DFT results

When a sheet of NbSe2 [P63/mmc] (3 layers) is calculated with LDA, the D(E) averaged from about 0.2 eV below to about 0.2 eV above E_F is 0.853 states/eV per atom.

We ran PET-MAD-S 1.6 (machine-learned potential) on GaBa₃N₃(0001) [P6₃/m, no. 176] (11.4 Å slab) and found that its surface energy γ is 0.47 J/m2.

We ran PBEsol on SnRbCsI₂Br₄ [I4̄m2, no. 119] and found that its highest zone-center phonon frequency of the computed cell is 201.2 cm-1 and its enthalpy of mixing ΔH_mix from the F4̄3m end members CsRbSnI₆ and CsRbSnBr₆ is 6.709 meV per atom.

We ran r²SCAN on Zr₂HfN₃(110) [I4/mmm, no. 139] (4.5 Å slab) and found that its vacuum work function is 2.53 eV.

We ran SevenNet-l3i5 (machine-learned potential) on a neutral O vacancy (site 3 of 4) in LuScSi2O7 [C2] (33-atom cell, from the pure elements) and found that its formation energy is 5.84 eV.

When Co(001) [Fm3̄m, no. 225] (8.8 Å slab) is calculated with PBE, the mean NN distance is 2.453 Å, the slab thickness d between the centres of the outermost atoms is 6.949 Å and the minimum distance between any two atoms is 2.444 Å.

We ran PBEsol on a neutral Al-on-Sc antisite defect (Al_Sc) in AlScO₃ [R3c, no. 161] (simulation box of 40 atoms) and found that its calculated widest DOS gap near the Fermi level E_F is 4.664 eV and its calculated gap between the highest occupied and lowest unoccupied levels is 4.664 eV.

When a (110) film of CuGaAl (about 8 Å thick) is calculated with LDA, the D(E) averaged from about 0.2 eV below to about 0.2 eV above E_F is 0.481 states/eV per atom.

When a (001) film of SrSi₂ (t ≈ 8 Å, outermost Si atoms replaced with Pb) is calculated with AM05, the calculated energy band gap is 0.00 eV.

We ran PET-OMAD-S (machine-learned potential) on W₂NbSi₆ [Fmmm, no. 69] and found that its volume per atom is 13.7 Å³ per atom.

When VAlC₂ [P6₃mc, no. 186] is calculated with PBEsol, the formation energy from the elements is 0.16 eV/atom.

When CaCoSi2O6 (C2/c) is measured, the volume is 11.09 Å³/atom (diffraction). We ran PBEsol on CaCoSi2O6 [C2/c] and found that its volume per atom is 10.9 Å³ per atom.

We ran rVV10 on a sheet of Zn2PBr [R3m] (1 layer) (remark: doubtful) and found that its VBM depth below vacuum is 4.21 eV.

We ran PBE on C1b PtMnSb(110) (8.7 Å slab) and found that its D(E) averaged from about 0.2 eV below to about 0.2 eV above E_F is 0.363 states/eV per atom, its spin polarization near the Fermi level is 47.37 % and its largest single-site spin moment (m_max) is 4.399 μ_B.

We ran r2SCAN+D3(BJ) on ordered Sc₀.₄In₀.₂Ga₀.₄N [Cm, no. 8] and found that its directional harmonic mean hole mass ⟨1/m_h*⟩⁻¹ is 0.503 mₑ.

When a (11-20) film of YGa2 (about 13 Å thick, with Li for the outermost Ga) is calculated with PBE, the calculated energy band gap is 0.00 eV.

When Bi₂Sb₄Se₆Te₃ [C2/m, no. 12] is calculated with PBE+D3(BJ), the volume per atom is 28.6 Å³ per atom.

When the neutral Ti vacancy (V_Ti) (next to 6 Al, 4 Ga and 2 Ti) in AlGaTi [I4₁md, no. 109] (vs. pure elements, 24 atoms/cell) is calculated with PBEsol, the formation energy is 1.94 eV.

We ran SevenNet-0 (machine-learned potential) on neutral O at an interstitial site (Oᵢ) in Ga₂InP₃ [P3m1, no. 156] (vs. pure elements, 24 atoms/cell) (remark: doubtful) and found that its formation energy is -1.20 eV.

We ran PBE+D3(BJ) on substitutional Bi on the Se site (Bi_Se) (site 2 of 4) in ordered PtS₀.₄Se₁.₆ [P3̄m1, no. 164] (on 1 of 32 sublattice sites) and found that its D(E) averaged from about 0.4 eV below to about 0.4 eV above E_F is 0.255 states/eV per atom.

When substitutional Ag on the Pd site (Ag_Pd) in PdCaBr₆ [R3̄, no. 148] (on 1 of 4 sublattice sites) is calculated with r²SCAN, the M_tot per cell is 1.02 μ_B and the largest single-site spin moment (m_max) is 0.248 μ_B.

When a sheet of WSeTe [P63mc] (3 layers) is calculated with LDA (remark: doubtful), the electron affinity (EA) is 3.47 eV.

When SnCuAg(001) [I4/mmm, no. 139] (19.2 Å slab) is calculated with PBEsol (remark: doubtful: it includes the strain energy of another functional's geometry), the surface energy γ is 0.74 J/m2.

When the (100) surface of SnSi2Ge3 [I-4m2] (8.1 Å film, hydrogen-capped) is calculated with PBE0@PBE, the calculated energy band gap is 2.16 eV.

We ran LDA on HfInCuO₄ [Imma, no. 74] (remark: doubtful: a reported test of magnetic order or of stability may not show what is said of it) and found that its volume per atom is 11.7 Å³ per atom.

In experiments on MoS2 (2H monolayer, P63/mmc), the ionisation energy is 6.02 eV (monolayer, UPS). We ran r2SCAN+rVV10 on a sheet of 3R-MoS₂ [R3m, no. 160] (1L) and found that its VBM depth below vacuum is 6.13 eV.

When Co₂Fe(001) [I4/mmm, no. 139] (15.9 Å slab) is calculated with PBEsol, the net magnetization is 1.97 μ_B/atom.

When HgSr [Pm3̄m, no. 221] is calculated with LDA, the D(E) averaged from about 0.4 eV below to about 0.4 eV above E_F is 0.615 states/eV per atom.

When antiperovskite Sc3AlC [Pm-3m] is calculated with LAK, the D(E) averaged from about 0.4 eV below to about 0.4 eV above E_F is 0.205 states/eV per atom.

When the neutral In vacancy (V_In) in AlInMgO₄ [Imma, no. 74] (vs. pure elements, 28 atoms/cell) is calculated with PBEsol, the formation energy is 8.08 eV.

When Cd0.25Zn0.75O (alloy, P63mc) is measured, the band gap is 2.46 eV (film, near-band-edge luminescence). When ordered Cd₀.₂₅Zn₀.₇₅O [Cm, no. 8] is calculated with HSE06@PBE, the calculated energy band gap is 1.94 eV.

We ran AM05 on the (11-20) surface of ZrWC2 [P-6m2] (6.1 Å film) and found that its vacuum work function is 2.98 eV.